* Ru$_{2}$LaSi$_{2}$ (No. 139): SevenNet-0 (machine-learned potential) (remark: without LO-TO splitting) highest phonon wavenumber at q = 0 (without LO–TO splitting) 328 cm^-1
* BaSrRuTiO6 (P42/mmc): MACE-MPA-0 (machine-learned potential) formation enthalpy -2.58 eV per atom
* In$_{3}$PSb$_{2}$ (No. 139), uniaxially strained by +1.6% along [100], zero transverse strain: revPBE electronic DOS in a window of about ±0.2 eV centered on the Fermi energy 0.602 states/eV per atom
* Zn$_{4}$S$_{3}$Se (No. 156), uniaxial strain ε = -1% along [0001]: DFT-LDA atomic volume 19.2 A^3/atom
* AuPt (No. 187), uniaxial strain ε = -1% along [0001]: MS2 electronic DOS in a window of about ±0.2 eV centered on the Fermi energy 0.529 states/eV per atom, average Fermi velocity 6.990 10⁵ m/s, strain energy per atom 0.985 meV atom⁻¹, uniaxial stress σ (positive in tension) -2.271 GPa
* Al$_{3}$ScLa$_{2}$O$_{9}$ (No. 164): MACE-MPA-0 (machine-learned potential) (remark: without LO-TO splitting) highest phonon wavenumber at q = 0 (without LO–TO splitting) 791 cm^-1
* NiPdCoFe$_{3}$ (No. 38), uniaxial strain ε = +1.5% along [001]: GGA-PBEsol magnetic moment 1.73 μB/atom
* Ir$_{4}$GaLiO$_{8}$ (No. 216): GGA-PBE (remark: doubtful: the gap is so narrow that the bands may be inverted) reciprocal of the direction-averaged inverse hole effective mass 2.636 m0
* Sc2AlN3 (P-3m1): r2SCAN meta-GGA reciprocal of the direction-averaged inverse hole effective mass 0.433 m0, VRH shear modulus G 158.9 GPa, E$_{VRH}$ 386.9 GPa, single-crystal elastic constant C11 457.5 GPa, single-crystal elastic constant C12 129.3 GPa
* B2 AgMg, uniaxial strain ε = +1.5% along [110]: EAM (force field) atomic volume 19.7 A^3/atom; vs experiment: unstrained AgMg (Pm-3m): volume = 18.00 Å³/atom (diffraction)
* NiTi$_{3}$Si$_{4}$ (No. 6): DFT-LDA atomic volume 13.5 A^3/atom
* SmSr (No. 166), lattice fixed to that of CaSm: GGA-PBEsol magnetic moment 3.31 μB/atom